Computed values

Calculations on GaAlBaB2O7 [No. 146] (-1.2% [11-20] uniaxial strain) with PET-OMat-S (machine-learned potential) yield a strain-induced change in total energy of 0.696 meV per atom and a stress along the uniaxial loading direction (positive for tension) of -1.305 GPa.
Calculations on W2InCsO8 [No. 164] with DFT-PBEsol (remark: doubtful) yield a directionally averaged hole effective mass (harmonic mean) of 3.223 m_0.
With PBEsol+D3, we obtain for LiF [No. 194] a calculated band gap of 7.65 eV. When LiF (Fm-3m) is measured, the band gap is 14.2 eV.
Calculations on Zn3MgGe2O8 [No. 8] with rigid-ion Morse (force field) yield a largest normal-mode wavenumber at the simulation cell's Brillouin-zone center of 832.2 cm-1.